Calculated properties

When GaCoMgO4 [Imma, #74] is calculated with r2SCAN meta-GGA, the enthalpy of formation is -2.13 eV per atom.

When CoU2S5 [C2/c, #15] is calculated with HSE06 hybrid DFT (remark: doubtful), the mean atomic volume is 19.8 Å³ per atom.

We ran HISS on Au6Ga [R-3] and found that its density of states within about 0.2 eV of the Fermi energy is 0.226 states/eV per atom.

We ran DFT-LDA on indium(III) antimonide ((110) biaxial strain, ε = -0.8%) and found that its mean atomic volume is 33.4 Å³ per atom. When unstrained InSb (F-43m) is measured, the volume is 34.12 Å³/atom (diffraction).

We ran r2SCAN meta-GGA on B2Sc3N4P [I-4m2, #119] (lattice fixed to that of B2Al3N4P) and found that its computed band-gap energy is 0.00 eV.

When NiFe13 [Amm2, #38] is calculated with DFT (PBEsol) (remark: doubtful), the density of states within about 0.4 eV of the Fermi energy is 1.197 states/eV per atom, the spin polarization ratio near the Fermi energy is 5.17 % and the maximum spin magnetic moment on a single atom is 1.592 μB.

When AlNi12P3 [P4/mmm, #123] ((100) biaxial strain, ε = +0.8%) is calculated with HISS, the mean atomic volume is 10.3 Å³ per atom.

When Ga2IrLa [Cmcm, #63] is calculated with PET-MAD-S 1.6 (machine-learned potential), the enthalpy of formation is -0.80 eV per atom.

When Ba2SrLu4O9 [R32] (at 15 GPa) is calculated with HSE06 hybrid DFT, the computed direct gap E_g,dir is 4.907 eV.

When Ti2ScLiO6 [R3, #146] is calculated with r2SCAN meta-GGA, the effective mass of electrons is 1.66 m₀.

When Al3PBi2 [P4/mmm] is calculated with HSE06 hybrid DFT, the enthalpy of formation is 0.20 eV per atom.

When indium(III) nitride [P42/mnm, #136] ((001) biaxial strain, ε = -0.5%) is calculated with GFN1-xTB (tight binding), the mean atomic volume is 18.3 Å³ per atom. As measured, unstrained InN (P63mc) has a volume of 15.39 Å³/atom (diffraction).